Computed values

Cd3Mg3SSe5 (space group #156); MACE-MPA-0+D3(BJ) (machine-learned potential) (remark: without LO-TO splitting); top zone-centre optical mode: 351 1/cm
ordered PbS0.4Se0.4Te0.2 (space group #107); PET-MAD-S 1.6 (machine-learned potential) (remark: without LO-TO splitting); top zone-centre optical mode: 212 1/cm
AgAsSr (space group #194), +2.4% [1-100] uniaxial strain; MACE-MPA-0 (machine-learned potential) (remark: without LO-TO splitting); top zone-centre optical mode: 162 1/cm
CdHgSb (space group #216), in the AgCdSb lattice; PET-OMat-S (machine-learned potential) (remark: without LO-TO splitting); top zone-centre optical mode: 124 1/cm
BrC2Sc3 (space group #164); r2SCAN (remark: without LO-TO splitting); top zone-centre optical mode: 614 1/cm
NbTa2 (space group #164); PET-OMat-S (machine-learned potential) (remark: without LO-TO splitting); top zone-centre optical mode: 162 1/cm
Heusler AlRu2Ta (space group #225), 10 GPa; PET-OMat-S (machine-learned potential) (remark: without LO-TO splitting); top zone-centre optical mode: 318 1/cm
alpha-titanium (space group #194); PBE (remark: without LO-TO splitting); top zone-centre optical mode: 178 1/cm
PdAs2 (space group I4/mmm), -1.2% biaxial strain in the (001) plane; PBE+D3(BJ) (remark: without LO-TO splitting); top zone-centre optical mode: 172 1/cm
GeO6PbZr2 (space group #123); SevenNet-l3i5 (machine-learned potential) (remark: without LO-TO splitting); top zone-centre optical mode: 791 1/cm
TiSiC2 (space group P63mc), -4.5% uniaxial strain along [1-100]; PBE (remark: without LO-TO splitting); top zone-centre optical mode: 793 1/cm
B2NP (space group #160), under biaxial strain of +1.5% in the (0001) plane; GFN1-xTB (tight binding) (remark: without LO-TO splitting); top zone-centre optical mode: 944 1/cm
CdEr (space group #221); LDA (remark: without LO-TO splitting); top zone-centre optical mode: 119 1/cm
Cs2I3Rb (space group #139), +1.5% [001] uniaxial strain; MACE-MPA-0+D3(BJ) (machine-learned potential) (remark: without LO-TO splitting); top zone-centre optical mode: 80 1/cm
ordered Si0.5Ge0.5 (space group #51), 3 GPa; PBEsol (remark: without LO-TO splitting); top zone-centre optical mode: 500 1/cm [experiment: Si0.5Ge0.5 (diamond-type random alloy, Fd-3m): highest zone-centre phonon = 490 cm⁻¹ (film, 300 K, Raman scattering)]
LiInSe2 (LISe) (space group #115); MACE-MPA-0+D3(BJ) (machine-learned potential) (remark: without LO-TO splitting); top zone-centre optical mode: 390 1/cm